Crystal	Space group	System	Method	Calculated band gap [eV]	expt.
LiCl	P63mc	-	r2SCANh	7.40	LiCl (Fm-3m): band gap 9.4 eV
L12 Pt3Zr	Pm-3m, cubic	-	DFT-PBEsol	0.00	-
Pb3S2Se	Cmc21	on the lattice of Hg3S2Se	DFT (LDA)	0.00	-
Al4PAs2Sb	R3m, rhombohedral	-	HISS+SOC	1.06	-
Sr3BAsO3	P63/mmc	on the lattice of Ca3BAsO3	hybrid DFT (HSE06)	3.06	-
In5P2Sb3	I-4m2, tetragonal	-	optB86b-vdW	0.00	-
CdCa2Te3	P-3m1, trigonal	same cell size and shape as Ca2MgTe3	hybrid DFT (HSE06)	1.82	-
LiBeN	P63/mmc	-	hybrid DFT (HSE06)	4.68	-
WMo5Nb4Ta2	Cm, monoclinic	-	DFT (r2SCAN)	0.00	-
SiSSe	Ima2, orthorhombic	pressurized to 8 GPa	HSE06+D3	2.57	-
La3As2S	Immm, orthorhombic	-	DFT (r2SCAN)	0.00	-
Cd4MgSe5	I-4, tetragonal	-	GW (G0W0@PBEsol)	1.63	-
BiK2OF5	I4mm, tetragonal	-	DFT-PBEsol	1.94	-
Ti3NbC2Si2	Pmm2, orthorhombic	-	HISS	0.00	-
In3Pd2Cu	P4/mmm, tetragonal	-	HSEsol+SOC	0.00	-
GeSi3	P-4m2	+1.6% uniaxial strain along [100]	r2SCAN-L	0.59	-
As4Se3Te3	Cm, monoclinic	-2% biaxial strain parallel to (100)	HSE06+D3(BJ)	0.84	unstrained As2Se1.5Te1.5 (alloy, amorphous): optical gap 0.94 eV (optical absorption edge)
Cd2BeO3	Imm2, orthorhombic	-2.4% (001) biaxial strain, out-of-plane dimension fixed	hybrid DFT (HSE06)	2.01	-
Ti4Si2CN	P-3m1	-	r2SCAN-L	0.00	-
HfSi5C6	R3, rhombohedral	-1.5% biaxial strain parallel to (0001)	evGW@r2SCAN	2.34	-
Mo3TiSi2C6	P3m1, trigonal	+1.5% strain applied along the [0001] axis	HISS+SOC	0.00	-
Co2Pt3Cu	P4/mmm	-	hybrid DFT (HSE06)	0.00	-
Cd3ZnO4	P-43m, cubic	-	hybrid DFT (HSE06)	1.01	Cd3ZnO4 (alloy, Fm-3m): optical gap 2.8 eV
Ca6Bi3IBr2	C2/m	-	SCAN	1.07	-
AuSr2As	Fm-3m, cubic	same cell size and shape as Ca2AuAs	hybrid DFT (HSE06)	0.66	-
Cd2Sc3InO8	R-3m	-2.4% biaxial strain in the (0001) plane	MN15-L	3.03	-
β-PbO2	P42/mnm, tetragonal	+1% biaxial strain parallel to (110)	hybrid DFT (HSE06)	0.20	unstrained PbO2 (β, P42/mnm): optical gap 1.7 eV
VInO4-V	-	-1.5% biaxial strain parallel to (100)	MS0	2.21	-
ZnMnTe2	P-4m2, tetragonal	-	B1WC	2.25	ZnMnTe2 (alloy, F-43m): optical gap 2.0 eV (UV-vis-NIR absorption edge)
L10 PtCo	P4/mmm, tetragonal	+2.4% strain along [110], no Poisson relaxation	hybrid DFT (HSE06)	0.00	unstrained PtCo (phase not stated): band gap 0 eV (metallic, no gap)
C14 ZrAl2	P63/mmc	-	revTPSS	0.00	band gap 0 eV (a metal, no gap)
Zr2Sc8CdMg	I4/mmm, tetragonal	+1.6% (110) biaxial strain, out-of-plane dimension fixed	DFT (r2SCAN)	0.00	-